At the PBE level, hexagonal Mg6Se2STe3 (P-62m, No. 189) shows a shear modulus (VRH average) of 23.25 GPa, a Young's modulus E in the Hill approximation of 60.96 GPa, a highest zone-center phonon frequency of the computed cell of 337.2 1/cm, an enthalpy of mixing ΔH_mix from the P-6m2 end members Mg2STe and Mg2SeTe of -0.306 meV atom⁻¹, a Poisson's ratio (Hill) of 0.311 and a longitudinal wave speed c_L in a polycrystal of 4.453 km s⁻¹.

According to r²SCAN, the (001) surface of tetragonal Ru2Al3 (I4/mmm, No. 139) (14.3-Å-thick slab) has a surface energy γ of 1.39 J/m^2.

According to PBE, the (100) surface of monoclinic WMo4 (C2/m, No. 12) (6.5-Å-thick slab) has a surface energy γ of 3.08 J/m^2.

At the MACE-MPA-0 (machine-learned potential) level, the (11-20) surface of trigonal SnSi2Ge3 (P3m1, No. 156) (hydrogen-terminated film, 8.1 Å thick) shows a γ (relative to bulk and molecular H2) of 0.181 J/m^2.

According to LDA, a neutral O vacancy (next to 3 Fe) in In2MnFeO6 (P-6m2) (30-atom cell, from the pure elements) (remark: doubtful: it includes the strain energy of another functional's geometry) has a formation energy of 3.42 eV.

At the SCAN level, a nanosheet of rhombohedral PbHgTe2 (R3m, No. 160) (2L) shows an orientationally averaged effective hole mass (harmonic average) of 0.295 m₀.

At the RPBE level, monoclinic Sc2AlGaN4 (Cm, No. 8) (remark: doubtful: it includes the strain energy of another functional's geometry) shows an enthalpy of mixing ΔH_mix from the C2/m end members ScAlN2 and ScGaN2 of 3.009 meV atom⁻¹.

According to PBE, the (100) surface of NaSn2 (Fmmm) (4.7 Å film) has a calculated VBM–CBM gap of 0.00 eV.

At the revPBE level, orthorhombic Fe4TeSeO12 (Cmmm, No. 65) (remark: doubtful: it includes the strain energy of another functional's geometry) shows an enthalpy of mixing ΔH_mix from the P42/mnm end members Fe2TeO6 and Fe2SeO6 of 2.409 meV atom⁻¹.

According to PW91, the (110) surface of tetragonal MoCrAl (I4mm, No. 107) (6.6-Å-thick slab) (remark: doubtful) has a WF of 4.64 eV.

According to PBEsol+D3(BJ), orthorhombic sodium magnesium trifluoride (Cmcm, No. 63) has an electron effective mass of 0.53 m₀.

At the PBEsol level, a nanosheet of Cr2SOBr2 shows a maximum atom-resolved spin moment of 2.803 μ_B and an enthalpy of mixing from the two-dimensional end members CrSBr and CrOBr of the same structure type of 180.8 meV atom⁻¹.

Experiment gives bulk RuAl2 (Fddd) a band gap of 0.3 eV (polycrystal, 95% dense, Arrhenius fit of resistivity above 500 K). According to PBEsol, the (110) surface of tetragonal RuAl2 (I4/mmm, No. 139) (17.7-Å-thick slab) has a calculated VBM–CBM gap of 0.00 eV.

According to LDA, monoclinic CuAu2 (C2/c, No. 15) has a density of states within about 0.2 eV of the Fermi energy of 0.279 states/eV per atom.

According to LDA, the (11-20) surface of trigonal MnZnSe2 (P3m1, No. 156) (8.1-Å-thick slab) has a maximum atom-resolved spin moment of 4.762 μ_B.

At the r²SCAN level, Si substituting for N (site 4 of 6) in InAl5N6 (P3m1) (1 in 24) shows a lattice parameter a of 3.202 Å, a unit cell dimension c of 15.70 Å, an average distance from the dopant site to its 4 nearest neighbors of 2.241 Å and a volume change per atom of 3.774 %.